Computed values

caesium tin bromide (Pm3̄m), constrained to the CsSnI₃ lattice by GGA-PBEsol → average nearest-neighbor distance ⟨dNN⟩ 3.334 Å, mean Br-site bond distance (CN = 2) 3.079 Å
AgCuBr2 (R3m), +0.75% uniaxial strain along [0001] by GGA-PBE → effective mass of electrons 0.14 m0
hexagonal La2O3 (P-3m1), +3% biaxial strain in the (0001) plane by PET-OMAD-S (machine-learned potential) (remark: doubtful: it relaxed to a cell whose proportions differ from the given one's by over 8%) → average volume per atom 16 A^3/atom [observed: unstrained La2O3 (Ia-3): volume = 18.62 Å³/atom (diffraction)]
rock-salt ScSb (Fm-3m) by PET-OMat-S (machine-learned potential) → average volume per atom 26 A^3/atom [observed: volume = 25.05 Å³/atom (diffraction)]
L12 TaIr3 (Pm-3m) by RPBE → calculated electronic band gap 0.0 eV
Ni3AuIn2 (P-3m1) by MACE-MPA-0 (machine-learned potential) → lowest optical phonon frequency at Γ (imaginary shown as negative) 79.45 cm-1
BaFeLa₂O₆ (R3̄) by PET-OMat-S (machine-learned potential) → average volume per atom 16 A^3/atom
TaVSe5 (Pm), +2% biaxial strain in the (001) plane, other dimensions held by PET-OMat-S+D3(BJ) (machine-learned potential) → strain energy per atom 2.501 meV/atom, average in-plane stress (tensile positive) 0.691 GPa
C₅Si₃, two-dimensional crystal, under an in-plane biaxial strain of -0.8% by r2SCAN meta-GGA → strain energy per atom 2.934 meV/atom, average in-plane stress σ2D (+ tensile, − compressive) -2.512 N/m
GeMgS₆Y₂ (P6̄m2), at 2 GPa by DFT-LDA → density of states N(E) averaged over approximately EF ± 0.2 eV 0.338 states/eV per atom
ordered Ni₂Si₀.₅Ge₀.₅ (P6̄m2) by RPBE → formation energy per atom -0.3 eV atom⁻¹
InGa3As4 (P-43m) by PET-MAD-S 1.6 (machine-learned potential) (remark: without LO-TO splitting) → highest phonon wavenumber at q = 0 (without LO–TO splitting) 246 cm-1
HfTaCSi (R3m) by SevenNet-l3i5 (machine-learned potential) → Hill-averaged shear modulus GH 78.49 GPa, VRH-averaged elastic modulus E 204.4 GPa, elastic modulus C11 265.0 GPa, elastic modulus C12 96.65 GPa, elastic modulus C13 140.8 GPa, elastic modulus C33 270.1 GPa
ordered Mg₀.₅Cd₀.₅Te (P3m1) by GGA-PBE → mass per unit volume 4.600 g cm⁻³, average nearest-neighbor distance ⟨dNN⟩ 2.833 Å, a 4.643 Å, c 7.577 Å, mean Te-site bond distance (CN = 4) 2.843 Å
matlockite (ClFPb) (P4/nmm), +3% biaxial strain parallel to (001) by GGA-PBE → effective mass of electrons 0.46 m0
AlBGa₂P₄ (Pm), under biaxial strain of -4.5% in the (001) plane, other dimensions fixed by GGA-PBEsol → average nearest-neighbor distance ⟨dNN⟩ 2.107 Å, minimum distance from Al to its nearest neighbors 2.251 Å, first-shell Al bond distance (max.) 2.292 Å
HfN₃NbTi (P3m1) by PET-OMat-S (machine-learned potential) → lowest optical phonon frequency at Γ (imaginary shown as negative) 112.5 cm-1
CaNSbZn₂ (Pmmm), at 1.5 GPa by SevenNet-0 (machine-learned potential) → average volume per atom 18 A^3/atom
AuNiSn₈ (C222) by GGA-PBE → a 6.520 Å, unit-cell parameter b 11.64 Å, c 6.558 Å, mass per unit volume 8.041 g cm⁻³, average nearest-neighbor distance ⟨dNN⟩ 2.757 Å, minimum distance from Au to its nearest neighbors 2.908 Å
Co₅RhW₂ (Amm2), +3% biaxial strain parallel to (100) by GGA-PBEsol → a 4.014 Å, unit-cell parameter b 5.314 Å, c 9.095 Å, mass per unit volume 13.10 g cm⁻³, average nearest-neighbor distance ⟨dNN⟩ 2.501 Å, minimum distance from W to its nearest neighbors 2.514 Å
Mg2Cl3Br (P3m1) by DFT-LDA → elastic modulus C13 12.58 GPa, elastic modulus C33 33.98 GPa, elastic modulus C44 8.82 GPa
CGeLi₄O₆ (C2), at 4 GPa by r2SCAN meta-GGA → effective mass of electrons 1.46 m0
ordered Sc₀.₅Ga₀.₁₂₅Al₀.₃₇₅N (Pm), [100] axis strained uniaxially by -2% by GGA-PBEsol → first-shell Al bond distance (max.) 2.175 Å, average strain perpendicular to the loading direction 0.441 %
N₂SZr₂ (Immm) by GGA-PBEsol → average volume per atom 17 A^3/atom [observed: N2SZr2 (P-3m1): volume = 14.43 Å³/atom (diffraction)]